When Hf2MoN3 (Immm) is calculated with MACE-MPA-0 (machine-learned potential), the cell volume per atom is 11.4 Å³/atom.
When LuGa2AlO6 (Cm) (under biaxial strain of -3% in the (001) plane) is calculated with PET-OMAD-S (machine-learned potential), the cell volume per atom is 10.9 Å³/atom.
In experiments on ZnO (P63mc), the volume is 11.90 Å³/atom (293 K, diffraction). When B1 zinc oxide is calculated with PBE+D3(BJ), the cell volume per atom is 9.9 Å³/atom.
We ran LDA on GeSi2N4 (Pm) (under uniaxial strain of +1% in the [010] direction) and found that its cell volume per atom is 11.0 Å³/atom.
When HfWS5 (I4mm) is calculated with AM05, the cell volume per atom is 33.8 Å³/atom.
We ran PBE on Pd3Ru2PtSi3 (Amm2) (+2% biaxial strain in the (001) plane) and found that its cell volume per atom is 14.7 Å³/atom.
We ran PBE on SbAlPAs (Pmm2) and found that its cell volume per atom is 26.9 Å³/atom.
When InGaS2 (R3m) is calculated with SevenNet-0+D3(BJ) (machine-learned potential), the cell volume per atom is 23.6 Å³/atom.
When Ga3AlP4 (R3m) is calculated with PBEsol, the cell volume per atom is 20.2 Å³/atom.
We ran PBEsol on RuMoNi6 (P-6m2) (at 2.5 GPa) and found that its cell volume per atom is 11.2 Å³/atom.
In experiments on unstrained TiN (Fm-3m), the volume is 9.49 Å³/atom (diffraction). When osbornite (titanium nitride) (under biaxial strain of -1.5% in the (001) plane) is calculated with MEAM (force field), the cell volume per atom is 9.3 Å³/atom.
As measured, unstrained TlBiS2 (R-3m) has a volume of 26.59 Å³/atom (295 K, diffraction). When thallium bismuth sulfide (TlBiS2) (R-3m) (under biaxial strain of +0.75% in the (0001) plane) is calculated with WC, the cell volume per atom is 26.2 Å³/atom.
When Ti6GaPb (P-6m2) is calculated with PBE, the cell volume per atom is 17.6 Å³/atom.
When Si2GeO6 (C222) (+1% uniaxial strain along [100]) is calculated with PBEsol+D3, the cell volume per atom is 14.5 Å³/atom.
When GeSiS4 (I-4) (under uniaxial strain of +3.6% in the [110] direction) is calculated with RPBE, the cell volume per atom is 26.6 Å³/atom.
We ran LDA on L12 NiPt3 (Pm-3m) and found that its cell volume per atom is 13.7 Å³/atom.